AlGaO<sub>3</sub> in P2/c by PBE0 -> theoretical E<sub>gap</sub> 6.8 eV; vs experiment: AlGaO3 (alloy, R-3c): band gap = 6.45 eV (film, XPS energy-loss onset)
Mg<sub>2</sub>Ru<sub>3</sub>Ta<sub>2</sub> in I4/mmm by DFT-r2SCAN -> bulk modulus B 129 GPa
Mo<sub>2</sub>Pd in C2/m by DFT-r2SCAN -> mass per unit volume 10.72 g/cm^3, signed distance to the hull of all other phases (positive above) 34 meV per atom, cohesion energy 5.13 eV atom⁻¹, DOS at the Fermi level 0.66 per eV per atom
K<sub>2</sub>Mg[B<sub>6</sub>O<sub>7</sub>(OH)<sub>6</sub>]<sub>2</sub>·4H<sub>2</sub>O in P-1 by DFT-r2SCAN -> theoretical E<sub>gap</sub> 6.3 eV
Ca3Y2Ti3O12 in Ia-3d by DFT-HSE06 -> theoretical E<sub>gap</sub> 5.7 eV
La<sub>2</sub>O<sub>2</sub>Te in I4/mmm by DFT-r2SCAN -> mass per unit volume 6.47 g/cm^3, signed distance to the hull of all other phases (positive above) -219 meV per atom, cohesion energy 6.47 eV atom⁻¹
As<sub>2</sub>CuNi(10-11) in P-3m1, spin-restricted by DFT-r2SCAN -> surface formation energy 1.1 J/m²
Cs4Rb8Cu12SbO4(AsO4)7 in R3m by DFT-r2SCAN -> mass per unit volume 4.44 g/cm^3, signed distance to the hull of all other phases (positive above) 43 meV per atom, cohesion energy 4.02 eV atom⁻¹
HgO<sub>6</sub>V<sub>2</sub> in C2/m by DFT-HSE06 -> theoretical minimum direct band gap 3.30 eV, theoretical electronic band gap E<sub>g</sub> with SOC included 3.13 eV
I<sub>4</sub>MgSn in P2/m by DFT-r2SCAN -> net magnetic moment μ 0.0 μB/atom
LuZnAsO in R-3m, interstitial H by a hydrogen-like model (on r²SCAN's band mass) (remark: a hydrogen-like estimate) -> energy of the defect's acceptor level (E<sub>VBM</sub> = 0) 0.02 eV, min(E<sub>T</sub> − E<sub>V</sub>, E<sub>C</sub> − E<sub>T</sub>) for the deepest defect level 0.02 eV
HfHg<sub>2</sub>Se<sub>2</sub> in P-3m1 by r²SCAN+rVV10 -> heat of formation -0.9 eV atom⁻¹